Simulation summary

DFT-PBE gives BaS2 (space group C2/c) a volume of 30.2 Å³/atom. As measured, it has a volume of 29.04 Å³/atom (diffraction).

DFT (r2SCAN) gives InSc2YN4 (space group R3m, no. 160) a volume of 12.5 Å³/atom.

GFN1-xTB (tight binding) predicts that Bi2Te2Se (space group R-3m, no. 166) (-3% (0001) biaxial strain) has a volume of 28.0 Å³/atom.

PET-OMat-S (machine-learned potential) predicts that WBa3S6 (space group Fm-3m, no. 225) has a volume of 29.6 Å³/atom.

DFT-PBE predicts that TiPbO3 (space group Amm2, no. 38) has a volume of 13.1 Å³/atom. When TiPbO3 (P4mm) is measured, the volume is 12.67 Å³/atom (158 K, diffraction).

PET-MAD-S 1.6 (machine-learned potential) predicts that In2NP (space group R3m) has a volume of 20.3 Å³/atom.

DFT-PBEsol predicts that CoSi (space group P63/mmc, no. 194) has a volume of 12.0 Å³/atom.

DFT-PBE predicts that VHfO4 (space group Cmmm, no. 65) (+0.75% axial strain in the [001] direction) has a volume of 11.4 Å³/atom.

PET-OMAD-S (machine-learned potential) predicts that Ag2Au5 (space group R-3m, no. 166) (-1.5% (0001) biaxial strain) has a volume of 16.6 Å³/atom.

DFT (LDA) gives rock-salt PbTe (space group Fm-3m) a volume of 32.1 Å³/atom. In experiments on it, the volume is 33.61 Å³/atom (298 K, diffraction).

r²SCAN+rVV10 gives Ni5Co4Fe2Mn (space group Pmmm, no. 47) (under 4 GPa) a volume of 10.7 Å³/atom.

DFT-PBEsol gives Al2ZnNiZr2 (space group C2/m, no. 12) (-3% (001) biaxial strain) a volume of 15.9 Å³/atom.

DFT (r2SCAN) gives Sn2Ni2CuAg3 (space group Pm, no. 6) (-1% axial strain in the [001] direction) a volume of 15.9 Å³/atom.

PET-OMat-S (machine-learned potential) predicts that Fe3Pt2 (space group I4/mmm) has a volume of 13.5 Å³/atom.

WC gives In3Lu (space group Pm-3m, no. 221) a volume of 23.3 Å³/atom. Measurements on it find a volume of 23.59 Å³/atom (diffraction).

DFT-PBEsol predicts that rutile MnF2 (space group P42/mnm, no. 136) has a volume of 12.8 Å³/atom. As measured, it has a volume of 13.10 Å³/atom (diffraction).

rev-vdW-DF2 gives MoSnS4 (space group P3m1, no. 156) (under 8 GPa) a volume of 17.9 Å³/atom.

LAK gives PtSb (space group F-43m, no. 216) a volume of 27.8 Å³/atom. In experiments on PtSb (P63/mmc), the volume is 20.20 Å³/atom (diffraction).

vdW-DF-cx predicts that VBiO4 (space group Cmmm, no. 65) has a volume of 13.0 Å³/atom. Experimentally, VBiO4 (Pbcn) has a volume of 13.46 Å³/atom (diffraction).

EAM (force field) gives TaWCo6 (space group P4/mmm) a volume of 12.3 Å³/atom.

DFT-PBEsol predicts that MnS (space group Cmc21, no. 36) has a volume of 19.3 Å³/atom. As measured, MnS (F-43m) has a volume of 21.95 Å³/atom (diffraction).

DFT-PBE predicts that PbAgCa2 (space group Amm2, no. 38) has a volume of 29.4 Å³/atom.

DFT-PBEsol gives Ga4O4TeSe (space group Cmmm, no. 65) a volume of 14.0 Å³/atom.

SevenNet-l3i5 (machine-learned potential) predicts that TaNb3As2P2 (space group Pmm2) has a volume of 17.0 Å³/atom.